formula, symmetry, system, theory, remark, result, experimental value
Mo1 Nb1 Zr1, Imma, "neutral antisite Mo on the Zr sublattice, 36-atom supercell, elemental reference states", DFT-r2SCAN, -, formation energy E_f 1.1 eV, -
Mg1 Mn1 P1, P4/nmm, -, DFT-PBEsol, -, density of electronic states g(E) within roughly 0.2 eV on either side of the Fermi level 0.509 states/eV per atom; spin polarization near EF -30.61 %; maximum local spin moment 1.528 μB, -
ordered SrS0.25Se0.75, P2/c, "neutral vacancy on the Sr sublattice (next to 2 S and 4 Se), 32 atoms per supercell", DFT-PBEsol, "doubtful: the moment doesn't fit the electron count, so bands are partly filled on this k-mesh", M_tot per cell 1.055 μB; maximum local spin moment 0.157 μB, -
Ca1 O3 Sn1, -, "thin film exposing the (110) face, ca. 12 Å thick, in the ordered crystal's own setting, outermost Ca sites occupied by Ba", PBEsol+D3(BJ), "doubtful: the cells may differ in a second way, such as a distortion that only some of them made, so their differences needn't come from the stated change", conduction band minimum below the vacuum level 2.2 eV, -
Y5CuGa4, P4/mmm, "(101) surface, 3.4 Å film", DFT-HSE06, -, density of electronic states g(E) within roughly 0.2 eV on either side of the Fermi level 0.838 states/eV per atom, -
Co1 Fe3 Ni8, Fmmm, -, DFT-r2SCAN, -, net magnetic moment μ 1.4 Bohr magnetons per atom, -
Fr1 N2 V1, Fd-3m, "vanadium-site Nb, substituted fraction x = 1/8", DFT-PBEsol, -, ΔE_sub -0.1 eV, -
Co4 Cu1 Ru2, P3m1, "Co-site Al (site 6 of 8), 4.17% Al-doped", DFT-PBEsol, -, density of electronic states g(E) within roughly 0.4 eV on either side of the Fermi level 1.046 states/eV per atom; spin polarization near EF -27.99 %; M_tot per cell 33.34 μB; maximum local spin moment 1.683 μB, -
Cr1 H6 Sc2, Fm-3m, -, DFT-r2SCAN, -, volume per atom 8 Å^3/atom, -
Co6 Cu3 Ni1 Ru6, Fmm2, -, DFT-PBEsol, -, density of electronic states g(E) within roughly 0.4 eV on either side of the Fermi level 1.283 states/eV per atom; spin polarization near EF -14.32 %; maximum local spin moment 1.452 μB; energy relative to the composition-weighted average of Ru3Co3Cu2 and Ru3Co3Ni2 in their Pmm2 forms 0.571 meV per atom, -
(11-20) Mo1 P4 Ta2 W1 surface, P-6m2, 8.1 Å thin film, mBEEF, -, calculated band gap Eg 0.0 eV, -
NiCu5, C2/m, "(100) surface, 7.5 Å film", DFT-PBEsol, -, specific surface energy 1.9 J/m2, -
Rh7 Ti1, Fm-3m, -, r2SCAN-L, -, density of electronic states g(E) within roughly 0.4 eV on either side of the Fermi level 1.018 states/eV per atom, -
La3FeC3, Cmcm, "(001) surface, 5.4 Å film", DFT-r2SCAN, doubtful, specific surface energy 0.9 J/m2, -
Al6 Co2 Ni3 Rh1, Amm2, -, DFT-HSE06, -, density of electronic states g(E) within roughly 0.4 eV on either side of the Fermi level 0.267 states/eV per atom, -
ordered Mg0.25Cd0.75S, P-43m, -, DFT-r2SCAN, -, calculated band gap Eg 2.1 eV, -
triclinic La2W2O9, -, -, r2SCAN+D3(BJ), -, formation energy -3.1 eV per atom, formation enthalpy = -3707 kJ/mol
Cu2 Mg1 Se2, -, "thin film exposing the (11-20) face, around 8 Å in thickness, indices relative to the ordered structure's axes", HSE12, -, ionization potential (IP) 5.6 eV, -
In2Ga2Se5Te, Cm, "sheet, 1 layer", HISS, -, calculated band gap Eg 1.5 eV, -
stannite-type Cu2ZnGeS4, -, "Zn-site C, substituted fraction x = 1/5", HISS, doubtful, calculated largest Eg near the Fermi energy 1.107 eV, "undoped Cu2ZnGeS4 (stannite, I-42m): band gap = 2.25 eV (300 K, direct)"
Cr1 Mg1 O4, C2/m, "neutral vacancy on the Mg sublattice (site 2 of 2), 24-atom supercell, elemental reference states", SCAN, doubtful: it includes the strain energy of another functional's geometry, formation energy E_f 9.8 eV, -
Mo1 P2 Ti2, P4/mbm, -, r2SCAN-L, -, formation energy -0.9 eV per atom, -
(001) ordered In0.5Ga0.5S surface, C2/c, 11.9 Å thin film, WC, -, specific surface energy 0.5 J/m2, -
Cu3 Ge5 K2 O14, P-1, "Ge-site In (site 3 of 3), substituted fraction x = 1/5", SevenNet-0 (machine-learned potential), -, ΔE_sub 1.7 eV, -
Bi1 In2 Pd8, P4/mmm, "neutral Bi interstitial, 33 atoms per supercell", HSEsol, -, density of electronic states g(E) within roughly 0.4 eV on either side of the Fermi level 0.271 states/eV per atom, -
(110) TiO2-II surface, -, 7.0 Å thin film, DFT-HSE06, -, calculated band gap Eg 4.6 eV, "TiO2 (Pbcn): band gap = 3.18 eV (powder, nanostructure, valence-loss EELS and UV-VIS diffuse reflectance)"
In1 Pt2 Sb1 Ti2, I-42d, -, DFT-HSE06, -, median of the energy distribution of optical transitions 3.446 eV, -
C2 Cr1 O6 Rb1, R-3, "C-site Si, substituted fraction x = 1/8", r2SCAN+rVV10, -, M_tot per cell 12 μB; maximum local spin moment 2.607 μB, -
Sn1 Ti1 Zr1, I4/mmm, -, DFT-PBEsol, without LO-TO splitting, highest phonon wavenumber at q = 0 (without LO–TO splitting) 281 cm^-1, -
Br6 Cs2 I3 Rb1, C2/m, -, DFT-PBEsol, -, energy relative to the composition-weighted average of CsIBr2 and RbIBr2 in their R-3m forms 0.242 meV per atom, -
(11-20) Cu2 Hf1 surface, P6/mmm, 10.6 Å thin film, DFT-r2SCAN, -, average nearest-neighbour interatomic distance 2.557 angstrom; slab thickness between the outermost nuclei 8.455 angstrom; minimum atomic pair distance r_min 2.429 angstrom, -
C6 Nb2 Ta3 Ti1, P-1, "neutral vacancy on the C sublattice (next to 3 Nb and 3 Ta), 24 atoms per supercell", DFT-HSE06, -, density of electronic states g(E) within roughly 0.4 eV on either side of the Fermi level 0.267 states/eV per atom, -